Simulation summary

crystal	space group	system	functional	remark	result	lab value
Bi1 Li2 Sb1 Se4	Imma, No. 74	-	r²SCAN+rVV10	-	cell volume per atom 23.4 Å³ per atom	-
Ba1 Ce1 N2	P6$_3$/mmc, No. 194	-	r²SCAN	-	bulk modulus B 114 GPa	-
F1 Hf4 In2 N8 Na3	P3m1, No. 156	-	HSE06	-	calculated smallest direct gap 2.99 eV; density ρ 8.39 g/cm3; energy relative to competing phases 73 meV per atom	-
Cs4GeTe4	P-43n	-	r²SCAN+rVV10	-	cell volume per atom 48.3 Å³ per atom	-
AuI	Cmcm	-	r²SCAN+D4	-	magnetic moment per atom 0.00 Bohr magnetons per atom	-
Sn18Ge5	I-43m	-	r²SCAN	-	ΔH$_f$ 0.11 eV per atom	-
BaLa2ZnO5	I4/mcm	-	DD-RSH-CAM with spin-orbit coupling	-	calculated band gap 5.72 eV	optical gap 4.7 eV (roughly, from a Tauc plot for an indirect gap, at an unstated temperature, by diffuse reflectance, on a powder)
Hf3 N2 Ta1	P$\bar{3}$m1, No. 164	-	r²SCAN, intrinsic part, bands filled at 300 K	-	intrinsic spin Hall conductivity calculated with r²SCAN -569 ħ/e S/cm; SHC for spin along the spin-current direction (r2SCAN) 34 ħ/e S/cm	-
Bi1 Ga1 In2 O5	P$\bar{6}$m2, No. 187	(0001)-oriented surface	r²SCAN	-	surface formation energy 0.79 J/m2	-
Bi1 Cs4 Dy3 S6 Se2	R$\bar{3}$m, No. 166	-	r²SCAN	4f levels left out	calculated band gap 2.56 eV	-
As1 Li1 Rh2	Fm$\bar{3}$m, No. 225	-	r²SCAN	-	ρ(300 K) 16.8 μΩ-cm	-
Mg2 S3 Sc1	P$\bar{3}$m1, No. 164	(01$\bar{1}$3)-oriented surface	r²SCAN+rVV10	-	electron work function 2.82 eV	-
In1 Nb4 O6	P4/mmm, No. 123	-	r²SCAN	-	bulk modulus B 197 GPa	-
Al1 Na1 O4 Pt1	Imma, No. 74	(110)-oriented surface	r²SCAN	-	surface formation energy 1.36 J/m2	-
Cd3 Cu9 Sb3 Se13 Sn1	R3, No. 146	-	HSE06	-	magnetic moment per atom 0.00 Bohr magnetons per atom	-
Ir6 Ru1 V1	P4$_3$32, No. 212	-	r²SCAN	-	density ρ 19.41 g/cm3; energy relative to competing phases 103 meV per atom; cohesion energy 6.91 eV per atom; DOS at the Fermi level 0.80 per eV per atom	-